optB86b-vdW predicts that Ge3SiS8 [P-4] has an atomic volume of 23.1 Å³ per atom. r²SCAN gives Ba2Pd2Au [Cmcm] an atomic volume of 28.9 Å³ per atom. r²SCAN predicts that Ba4AlVO8 [Pc] has an atomic volume of 16.9 Å³ per atom. vdW-DF3-opt2 gives Mg3B4H2 [P-3m1] an atomic volume of 10.1 Å³ per atom. GGA-PBEsol gives Pd4Ag3Cd [I4/mmm] an atomic volume of 15.8 Å³ per atom. HSEsol predicts that Cd2ZnSe2S [Cmc21] has an atomic volume of 24.8 Å³ per atom. r²SCAN predicts that sodium niobate [R3m] has an atomic volume of 12.4 Å³ per atom. When NaNbO3 (Pbcm) is measured, the volume is 11.88 Å³/atom (diffraction). r²SCAN predicts that CeTa3S6 [P-62m] has an atomic volume of 20.7 Å³ per atom. r²SCAN predicts that Nb3Ge2 [P4/mbm] has an atomic volume of 16.7 Å³ per atom. r2SCAN+rVV10 gives CsRbMgGeTe4 [C2] an atomic volume of 39.6 Å³ per atom. r²SCAN gives Li3MgCu2GaSi [P-4m2] an atomic volume of 13.3 Å³ per atom. r2SCAN+U gives V2W2O11 [P-1] (spin polarization neglected) an atomic volume of 13.0 Å³ per atom.